Calculated properties

We ran hybrid DFT (HSE06) on LaYCl6 [P-3] and found that its computed band gap is 5.51 eV.

We ran r²SCAN+rVV10 on LaAcAg2Sb4 [Cm, monoclinic] and found that its density is 8.11 g/cm³, its energy above competing phases is 9 meV/atom, its cohesive energy is 4.04 eV/atom and its states at Fermi level is 0.21 per eV per atom.

When KAlTe2 [I-42d] is calculated with hybrid DFT (HSE06), the computed least direct gap is 3.04 eV and the density is 3.62 g/cm³.

When Rb4Cu4Br11 [P4/mmm] is calculated with r²SCAN+rVV10, the net moment is 0.02 μB/atom.

When ruthenium tetraphosphide [C2221, orthorhombic] is calculated with DFT (r2SCAN), the volume is 15.5 Å³/atom. When RuP4 (P-1) is measured, the volume is 15.44 Å³/atom (diffraction).

We ran DFT (PBE) on Ca2LaBiO6 [Pc, monoclinic] and found that its volume is 14.8 Å³/atom.

When CdSb6S8I4 [P-1, triclinic] is calculated with r²SCAN+rVV10, the volume is 28.8 Å³/atom. In experiments on CdSb6S8I4 (P-1), the volume is 28.40 Å³/atom (diffraction).

We ran a Pourbaix diagram (r²SCAN, with tabulated energies of ions and oxides) on TlScO2 [R-3m, rhombohedral] and found that its largest share of its atoms other than O and H that dissolve or leave as gas at pH 1 from −0.7 to 0.7 V is 100 %, its volume of the solids with oxygen that it turns into where it is least stable at pH 1 from −0.7 to 0.7 V, over its own is 0.0 and its largest driving force to decompose in water at pH 1 from −0.7 to 0.7 V is 0.53 eV per atom.

We ran DFT (PBE) on PbSO4 [C2/m] and found that its volume is 18.0 Å³/atom.

When Li9Ir5Ga4 [P-3m1, trigonal] is calculated with DFT (r2SCAN), the volume is 13.1 Å³/atom.

We ran DFT (r2SCAN) on hexavanadium tridecaoxide [Fmmm, orthorhombic] and found that its volume is 11.3 Å³/atom. Experimentally, V6O13 (Pc) has a volume of 11.52 Å³/atom (95 K, diffraction).

We ran DFT (r2SCAN) on 2H delafossite copper indium oxide and found that its density is 6.38 g/cm³.

We ran DFT (PBE) on potassium hexafluoroarsenate [R-3m, rhombohedral] and found that its volume is 15.7 Å³/atom. As measured, KAsF6 (R-3m) has a volume of 14.11 Å³/atom (diffraction).

We ran hybrid DFT (HSE06) on potassium phosphide [P63/mmc, hexagonal] and found that its computed band gap is 0.88 eV.

We ran DFT (r2SCAN) on Ta3W2C4 [P-3m1, trigonal] and found that its net moment is 0.00 μB/atom.

We ran r²SCAN+U fit to orders on FeThI5Br [Cc, monoclinic] (transition: Néel) and found that its Curie-Weiss temperature by the fit to orders is -2 K.

When TbZr3NbGa3 [C2/m, monoclinic] is calculated with DFT (PBE) (remark: 4f moments left out), the net moment is 0.00 μB/atom.

We ran r²SCAN+rVV10 on Ru2SbS3 [C2/m, monoclinic] and found that its density is 6.81 g/cm³, its energy above competing phases is 85 meV/atom and its cohesive energy is 4.80 eV/atom.

We ran r²SCAN+rVV10 on BaRuSi [P4/nmm, tetragonal] and found that its computed band gap is 0.00 eV.

We ran DFT (r2SCAN) on ordered Na0.5Li0.5N3 [C2/m, monoclinic] and found that its density is 1.93 g/cm³, its energy above competing phases is 37 meV/atom and its cohesive energy is 4.06 eV/atom.

When Ra3Nb2O8 [R-3m] is calculated with r²SCAN+rVV10, the density is 6.98 g/cm³, the energy above competing phases is 19 meV/atom and the cohesive energy is 6.32 eV/atom.

We ran r²SCAN+rVV10 on Na2CuBP2 [Ibam, orthorhombic] and found that its energy of formation is -0.23 eV/atom.

When orthorhombic barium cerate [Pnma, orthorhombic] is calculated with DFT (r2SCAN), the bulk modulus is 120 GPa.

When Be2(BO3)Cl [R-3c] is calculated with DFT (r2SCAN), the net moment is 0.00 μB/atom.